compound  symmetry  method  remark  result  lab value
InGaSe2  P63mc  PET-MAD-S 1.6+D3(BJ) (machine-learned potential)  -  shear modulus (Hill average) 16.86 GPa; Young's modulus (Hill average) 42.63 GPa; elastic constant C11 79.81 GPa; elastic constant C12 23.52 GPa; elastic constant C13 10.94 GPa; elastic constant C33 40.10 GPa  -
metallic silver  -  MACE-MPA-0 (machine-learned potential)  -  shear modulus (Hill average) 26.23 GPa; Young's modulus (Hill average) 71.14 GPa; elastic constant C11 100.3 GPa; elastic constant C12 73.51 GPa; elastic constant C44 40.98 GPa; Poisson's ratio (Hill average) 0.356  shear modulus 30.3 GPa (fcc), Young's modulus 82.5 GPa (293 K, isotropic value from measured elastic constants), C11 120 GPa (fcc, single crystal, 298 K), C12 93.67 GPa (fcc, single crystal, 300 K), C44 46 GPa (cubic, single crystal, 298 K), Poisson's ratio 0.367 (isotropic)
InGaPAs  I2₁2₁2₁  SevenNet-0 (machine-learned potential)  -  shear modulus (Hill average) 25.19 GPa; Young's modulus (Hill average) 66.14 GPa; energy of mixing from In2PAs and Ga2PAs in the P-4m2 structure 11.11 meV/atom; Poisson's ratio (Hill average) 0.313; Vickers hardness (empirical estimate) 3.803 GPa; longitudinal speed of sound in a polycrystal 4.360 km/s  -
Hf₄TiCrC₂N₄  Amm2  PET-OMat-S (machine-learned potential)  -  shear modulus (Hill average) 154.7 GPa; Young's modulus (Hill average) 381.0 GPa; highest zone-centre vibration of the computed cell 637.5 cm⁻¹; energy of mixing from Hf2TiCN2 and Hf2CrCN2 in the I4mm structure 8.991 meV/atom; Poisson's ratio (Hill average) 0.231; longitudinal speed of sound in a polycrystal 6.363 km/s  -
InAlAsSb  Pmm2  PBE+D3(BJ)  -  shear modulus (Hill average) 27.56 GPa; Young's modulus (Hill average) 70.67 GPa  -
CeOS  P3m1  PBE+D3(BJ)  -  shear modulus (Hill average) 23.35 GPa; Young's modulus (Hill average) 62.24 GPa; elastic constant C11 154.3 GPa; elastic constant C12 59.54 GPa; elastic constant C13 36.83 GPa  -
AlGaNP  Pmn21  DFT-PBEsol  doubtful  shear modulus (Hill average) 56.61 GPa; Young's modulus (Hill average) 145.7 GPa; Poisson's ratio (Hill average) 0.287; Vickers hardness (empirical estimate) 8.548 GPa; longitudinal speed of sound in a polycrystal 6.988 km/s; transverse speed of sound in a polycrystal 3.818 km/s  -
TiW6  C2/m  SevenNet-l3i5 (machine-learned potential)  -  shear modulus (Hill average) 63.98 GPa; Young's modulus (Hill average) 177.9 GPa; Poisson's ratio (Hill average) 0.390; longitudinal speed of sound in a polycrystal 4.597 km/s; transverse speed of sound in a polycrystal 1.951 km/s; elastic Debye temperature 259.3 K  -
CsRb₃Pt₂Cl₁₂  P-4m2  DFT-PBE  -  shear modulus (Hill average) 5.42 GPa; Young's modulus (Hill average) 13.77 GPa; highest zone-centre vibration of the computed cell 320.3 cm⁻¹; energy of mixing from Cs2PtCl6 and Rb2PtCl6 in the Fm-3m structure 1.278 meV/atom; Poisson's ratio (Hill average) 0.271; longitudinal speed of sound in a polycrystal 2.179 km/s  -
Sb2Y3Al3N8  Pm  PET-OMat-S+D3(BJ) (machine-learned potential)  -  shear modulus (Hill average) 41.85 GPa; Young's modulus (Hill average) 112.1 GPa; highest zone-centre vibration of the computed cell 747.6 cm⁻¹; Poisson's ratio (Hill average) 0.339; longitudinal speed of sound in a polycrystal 5.751 km/s; transverse speed of sound in a polycrystal 2.836 km/s  -
Sc₅InO₉  Cm  SevenNet-0 (machine-learned potential)  -  shear modulus (Hill average) 55.66 GPa; Young's modulus (Hill average) 146.5 GPa; highest zone-centre vibration of the computed cell 660.5 cm⁻¹; energy of mixing from In2O3 and Sc2O3 in the C2/m structure 11.59 meV/atom; Poisson's ratio (Hill average) 0.316; longitudinal speed of sound in a polycrystal 6.713 km/s  -
TaNbAs₂P₂  Cm  PET-MAD-S 1.6 (machine-learned potential)  -  shear modulus (Hill average) 84.75 GPa; Young's modulus (Hill average) 208.1 GPa; highest zone-centre vibration of the computed cell 387.7 cm⁻¹; energy of mixing from NbAsP and TaAsP in the Cm structure -0.852 meV/atom  -